Calculated properties

Calculations on TiAlN₂ in P4/mmm, no. 123 with PET-OMat-S (machine-learned potential) yield a frequency of the lowest Γ-point optical mode (negative values denote imaginary frequencies) of 255.7 cm^-1.

Calculations on LaPd5 in P6/mmm with DFT-LDA yield an atomic volume of 17 A^3/atom. When it is measured, the volume is 17.97 Å³/atom (diffraction).

Calculations on Ge₂SnZrO₆ in Fm3̄m, no. 225 with DFT (r2SCAN) (remark: doubtful) yield a directional harmonic mean hole mass ⟨1/m_h*⟩⁻¹ of 1.544 m_e.

Calculations on MoVSSe₃ in P3m1, no. 156 ((0001) plane strained biaxially by -2%) with PBE+D3(BJ) yield an a-axis length of 3.184 angstrom, a lattice constant c of 12.45 angstrom, a crystal density of 6.317 g/cc, a nearest-neighbor distance averaged over all atoms of 2.444 angstrom, a minimum first-shell coordination distance d_min of V of 2.324 angstrom and a maximum first-shell V–neighbour separation r_max of 2.481 angstrom.